Computed values

rock-salt cesium iodide, biaxial ε_∥ = -3%, (001) plane / PBE+D3(BJ)+SOC (remark: without LO-TO splitting) / highest zone-center phonon frequency: 80 cm⁻¹ [experiment: unstrained CsI (Pm-3m): highest zone-centre phonon 63.71 cm⁻¹ (measured phonon dispersion)]